Simulation summary

Calculations on YRu2P2 [I4/mmm, tetragonal] with SG4 (remark: without LO-TO splitting) yield a highest optical phonon frequency at Γ of 442 cm^-1.

With rVV10, we obtain for ScAuTe3 [Cmc2_1, orthorhombic] (remark: without LO-TO splitting) a highest optical phonon frequency at Γ of 215 cm^-1.

Calculations on Ag2CdSiSSe3 [Cm, monoclinic] ((001) biaxial strain, ε = +1%) with PBEsol (remark: without LO-TO splitting) yield a highest optical phonon frequency at Γ of 458 cm^-1.

With PBEsol, we obtain for LaPtIn3 [I4mm] (remark: without LO-TO splitting) a highest optical phonon frequency at Γ of 193 cm^-1.

With PBEsol, we obtain for TaCoGe [P4/nmm, tetragonal] (+1.5% strain along [001], no Poisson relaxation) (remark: without LO-TO splitting) a highest optical phonon frequency at Γ of 318 cm^-1.

Calculations on n = 2 Ruddlesden–Popper Sr3Ti2O7 ([100]–[001] shear strain: +2.25%) with r2SCAN (remark: without LO-TO splitting) yield a highest optical phonon frequency at Γ of 689 cm^-1.

With r2SCAN, we obtain for SrIn2SnO6 [R3, rhombohedral] (lattice parameters set to CaIn2SnO6 values) (remark: without LO-TO splitting) a highest optical phonon frequency at Γ of 682 cm^-1.

Calculations on YScCu2O2S2 [P4mm] with r2SCAN (remark: without LO-TO splitting) yield a highest optical phonon frequency at Γ of 565 cm^-1.

With HSE06+D3(BJ), we obtain for 3R-TaSe2 (under 2 GPa) (remark: without LO-TO splitting) a highest optical phonon frequency at Γ of 272 cm^-1.

With rVV10, we obtain for Al2S2BrI [Pmm2] (remark: without LO-TO splitting) a highest optical phonon frequency at Γ of 373 cm^-1.

With SevenNet-l3i5 (machine-learned potential), we obtain for In2Sc2Zr [I4/mmm, tetragonal] (remark: without LO-TO splitting) a highest optical phonon frequency at Γ of 161 cm^-1.

Calculations on SrPtGe3 [I4mm, tetragonal] with PBEsol (remark: without LO-TO splitting) yield a highest optical phonon frequency at Γ of 231 cm^-1.

Calculations on SnPb3CGe3 [P3m1, trigonal] with r2SCAN (remark: without LO-TO splitting) yield a highest optical phonon frequency at Γ of 454 cm^-1.

Calculations on TaNi2Sn [Fm-3m] with PBEsol (remark: without LO-TO splitting) yield a highest optical phonon frequency at Γ of 185 cm^-1.

As measured, AlSb (F-43m) has a highest zone-centre phonon of 319 cm⁻¹ (infrared reststrahlen reflectivity). With MACE-MPA-0+D3(BJ) (machine-learned potential), we obtain for AlSb [P4_2/mnm, tetragonal] (remark: without LO-TO splitting) a highest optical phonon frequency at Γ of 310 cm^-1.

With PET-OMat-S+D3(BJ) (machine-learned potential), we obtain for Ga2PbBr6 [R3, rhombohedral] (remark: without LO-TO splitting) a highest optical phonon frequency at Γ of 304 cm^-1.